First-principles data

Crystal & Symmetry & System & Functional & Remark & Result & measured \\
\hline
Cu$_2$GeSe$_3$ & #157 & point defect Si$_\text{Ge}$, 1 in 6 & r2SCAN & - & electronic DOS in a window of about ±0.4 eV centered on the Fermi energy 0.418 states/eV per atom & - \\
TiPdGe & P-6m2 & neutral Ti-on-Ge antisite, 36-atom cell & revTPSS & - & electronic DOS in a window of about ±0.4 eV centered on the Fermi energy 0.736 states/eV per atom & - \\
Nb$_3$Se$_4$ & #176 & point defect Rh$_\text{Nb}$, 8.33% Rh & HSE06 & - & electronic DOS in a window of about ±0.4 eV centered on the Fermi energy 0.246 states/eV per atom & - \\
Fe3Si & P63/mmc & - & vdW-DF-cx & - & electronic DOS in a window of about ±0.4 eV centered on the Fermi energy 1.170 states/eV per atom; degree of spin polarisation around E$_F$ -15.38 %; max. atomic spin moment m$_s$ 1.471 Bohr magnetons & Fe3Si (DO3 ordered, Fm-3m): ordered moment 1.35 μB (for Fe, polarized neutron diffraction) \\
Y8Sb3Te4S & R-3m & Ge substituting for Sb, 1 in 6 & HSE06 & - & electronic DOS in a window of about ±0.4 eV centered on the Fermi energy 0.357 states/eV per atom & - \\
Pd$_3$Pt$_{12}$Ru & #123 & point defect Ag$_\text{Pt}$ (site 4 of 5), 1 in 24 & r2SCAN & - & electronic DOS in a window of about ±0.4 eV centered on the Fermi energy 1.379 states/eV per atom & - \\
Ti10FeSb5 & C2 & neutral Ti vacancy (15-fold site), 32-atom cell & r2SCAN+rVV10 & doubtful & electronic DOS in a window of about ±0.4 eV centered on the Fermi energy 0.888 states/eV per atom; degree of spin polarisation around E$_F$ 4.26 %; total spin magnetic moment of the cell 1.999 Bohr magnetons; max. atomic spin moment m$_s$ 2.542 Bohr magnetons & - \\
NiCa$_2$ & #62 & - & r2SCAN & - & electronic DOS in a window of about ±0.4 eV centered on the Fermi energy 0.784 states/eV per atom & - \\
Mg3Pt4Zn & C2/m & - & PBEsol & - & electronic DOS in a window of about ±0.4 eV centered on the Fermi energy 0.251 states/eV per atom & - \\
Ru$_2$SrP$_2$ & #139 & point defect Pd$_\text{Ru}$, 1 in 10 & r2SCAN+rVV10 & - & electronic DOS in a window of about ±0.4 eV centered on the Fermi energy 0.314 states/eV per atom & - \\
AuRhMg$_2$ & #225 & neutral point defect Rh$_\text{Au}$, 32-atom cell & r2SCAN & - & electronic DOS in a window of about ±0.4 eV centered on the Fermi energy 0.318 states/eV per atom & - \\
Pd$_9$ZrHf$_2$ & #123 & neutral point defect V$_\text{Hf}$, 24-atom cell & PBEsol & doubtful: the average over energy may be far from the value at the Fermi level itself, and can even change the other way & electronic DOS in a window of about ±0.4 eV centered on the Fermi energy 0.515 states/eV per atom & - \\
ordered Ta$_{0.8}$Nb$_{0.2}$W & #123 & - & MGGAC & - & electronic DOS in a window of about ±0.4 eV centered on the Fermi energy 0.747 states/eV per atom & - \\
Sn$_3$TaSe$_8$ & #164 & neutral point defect Se$_\text{Sn}$ (site 2 of 2), 36-atom cell & rev-vdW-DF2 & - & electronic DOS in a window of about ±0.4 eV centered on the Fermi energy 0.246 states/eV per atom & - \\
VCr$_4$Te$_8$ & #164 & - & PBEsol & - & electronic DOS in a window of about ±0.4 eV centered on the Fermi energy 0.589 states/eV per atom; degree of spin polarisation around E$_F$ 65.99 %; max. atomic spin moment m$_s$ 2.958 Bohr magnetons & - \\
Ga$_2$V$_5$C$_3$ & #166 & neutral vanadium-on-Ga antisite defect, 40-atom cell & BEEF-vdW & - & electronic DOS in a window of about ±0.4 eV centered on the Fermi energy 0.602 states/eV per atom & - \\